Crystal; Space group; Theory; Volume [Å³/atom]; experiment
Ca3NH3; Pm-3m; r²SCAN; 16; -
In2PSBr; P3m1, #156; r2SCAN+rVV10; 28; -
PbSi3O8; Immm, #71; PBE0; 9; -
BaPbO3; Imma; r²SCAN; 16; volume 15.44 Å³/atom (diffraction)
TlIO3; R3m, #160; r²SCAN; 19; -
lead sulfide PbS; Cmcm, #63; rev-vdW-DF2; 26; PbS (Fm-3m): volume 25.91 Å³/atom (150 K, diffraction)
Hg(IO3)2; P21/c, #14; r2SCAN+D4; 15; Hg(IO3)2 (P21): volume 15.78 Å³/atom (diffraction)
barium aluminum silicide Ba3Al2Si2; Immm, #71; r²SCAN; 32; volume 29.86 Å³/atom (diffraction)
SrTiGeO5; Cc, #9; r²SCAN; 13; SrTiGeO5 (P21/c): volume 12.75 Å³/atom (diffraction)
lithium lanthanum iodide LiLaI2; P3m1, #156; r2SCAN+rVV10; 32; -
SbF5; I4/m, #87; r²SCAN; 14; -
Li2AuBi intermetallic; F-43m, #216; r2SCAN+rVV10; 19; volume 18.38 Å³/atom (diffraction)